{"compound": "NbW2Si6", "space_group": "C222, No. 21", "method": "MACE-MPA-0 (machine-learned potential)", "isotropic shear modulus μ (Hill approximation) [GPa]": 172.4, "polycrystalline Young's modulus (Hill) [GPa]": 430.4}
{"compound": "MgCdZnO3", "space_group": "P3m1", "method": "r2SCAN", "isotropic shear modulus μ (Hill approximation) [GPa]": 33.20, "polycrystalline Young's modulus (Hill) [GPa]": 91.27, "second-order elastic constant C11 [GPa]": 173.5, "second-order elastic constant C12 [GPa]": 89.99, "second-order elastic constant C13 [GPa]": 85.36}
{"compound": "ordered Hf0.75Zr0.25N", "space_group": "Cmmm, No. 65", "method": "SevenNet-0 (machine-learned potential)", "isotropic shear modulus μ (Hill approximation) [GPa]": 93.66, "polycrystalline Young's modulus (Hill) [GPa]": 252.3, "νH": 0.347, "longitudinal wave velocity of the polycrystalline aggregate [km/s]": 5.780, "vt (polycrystal) [km/s]": 2.798, "Debye temperature derived from elastic moduli [K]": 410.7}
{"compound": "ordered AlAs0.25Sb0.75", "space_group": "R3m, No. 160", "method": "SevenNet-0 (machine-learned potential)", "isotropic shear modulus μ (Hill approximation) [GPa]": 19.85, "polycrystalline Young's modulus (Hill) [GPa]": 52.88, "second-order elastic constant C11 [GPa]": 79.79, "second-order elastic constant C12 [GPa]": 38.15, "second-order elastic constant C13 [GPa]": 36.89, "second-order elastic constant C33 [GPa]": 88.71}
{"compound": "cuprite copper(I) oxide", "method": "LDA", "remark": "doubtful", "isotropic shear modulus μ (Hill approximation) [GPa]": 3.12, "polycrystalline Young's modulus (Hill) [GPa]": 9.31, "second-order elastic constant C11 [GPa]": 176.5, "second-order elastic constant C12 [GPa]": 160.4, "second-order elastic constant C44 [GPa]": 1.46, "νH": 0.491, "experiment": "shear modulus = 10.3 GPa (single crystal, ultrasonic), Young's modulus = 30.12 GPa (cuprite, 293 K), C11 = 126.1 GPa (cuprite, 293 K), C12 = 105 GPa (cuprite, simple cubic, quoted earlier experiment), C44 = 13.6 GPa (cuprite, 293 K), Poisson's ratio = 0.455 (Cu2O type, Hill average from single-crystal elastic constants, ultrasonic pulse)"}
{"compound": "WMoS2Te2", "space_group": "P-6m2, No. 187", "method": "rVV10", "remark": "doubtful", "isotropic shear modulus μ (Hill approximation) [GPa]": 20.55, "polycrystalline Young's modulus (Hill) [GPa]": 53.84, "second-order elastic constant C11 [GPa]": 107.4, "second-order elastic constant C12 [GPa]": 67.87, "second-order elastic constant C13 [GPa]": 16.39, "second-order elastic constant C33 [GPa]": 56.13}
{"compound": "AlBNSb", "space_group": "P-6m2", "method": "LDA", "remark": "doubtful", "isotropic shear modulus μ (Hill approximation) [GPa]": 43.21, "polycrystalline Young's modulus (Hill) [GPa]": 108.0, "second-order elastic constant C11 [GPa]": 343.8, "second-order elastic constant C12 [GPa]": 138.7, "second-order elastic constant C13 [GPa]": 9.44, "second-order elastic constant C33 [GPa]": 30.46}
{"compound": "TiNbRu2", "space_group": "P4/mmm, No. 123", "method": "PET-OMat-S (machine-learned potential)", "isotropic shear modulus μ (Hill approximation) [GPa]": 80.81, "polycrystalline Young's modulus (Hill) [GPa]": 215.7, "second-order elastic constant C11 [GPa]": 341.2, "second-order elastic constant C12 [GPa]": 136.1, "second-order elastic constant C13 [GPa]": 174.0, "second-order elastic constant C33 [GPa]": 302.1}
{"compound": "Cd4SSeTe2", "space_group": "R3m, No. 160", "method": "MACE-MPA-0 (machine-learned potential)", "isotropic shear modulus μ (Hill approximation) [GPa]": 12.94, "polycrystalline Young's modulus (Hill) [GPa]": 34.88, "second-order elastic constant C11 [GPa]": 59.66, "second-order elastic constant C12 [GPa]": 29.12, "second-order elastic constant C13 [GPa]": 24.87, "second-order elastic constant C33 [GPa]": 66.47}
{"compound": "LaGd3O6", "space_group": "P3m1, No. 156", "method": "MACE-MPA-0 (machine-learned potential)", "isotropic shear modulus μ (Hill approximation) [GPa]": 25.47, "polycrystalline Young's modulus (Hill) [GPa]": 71.63, "second-order elastic constant C11 [GPa]": 208.5, "second-order elastic constant C12 [GPa]": 131.2, "second-order elastic constant C13 [GPa]": 87.56, "second-order elastic constant C33 [GPa]": 150.4}
{"compound": "CaIrO3-type sodium magnesium fluoride", "system": "initial space group Cmcm", "method": "PET-MAD-S 1.6 (machine-learned potential)", "isotropic shear modulus μ (Hill approximation) [GPa]": 38.42, "polycrystalline Young's modulus (Hill) [GPa]": 97.97, "relative energy vs. the Pnma polymorph [meV atom⁻¹]": 27.32, "νH": 0.275, "longitudinal wave velocity of the polycrystalline aggregate [km/s]": 6.230, "vt (polycrystal) [km/s]": 3.471, "experiment": "NaMgF3 (orthorhombic perovskite, Pnma): shear modulus = 46.7 GPa (single crystal, 298 K, isotropic average)"}
{"compound": "Al3PBiSb", "space_group": "P3m1, No. 156", "method": "PET-OMat-S (machine-learned potential)", "isotropic shear modulus μ (Hill approximation) [GPa]": 28.16, "polycrystalline Young's modulus (Hill) [GPa]": 71.45, "second-order elastic constant C11 [GPa]": 91.28, "second-order elastic constant C12 [GPa]": 32.61, "second-order elastic constant C13 [GPa]": 27.14, "second-order elastic constant C33 [GPa]": 107.1}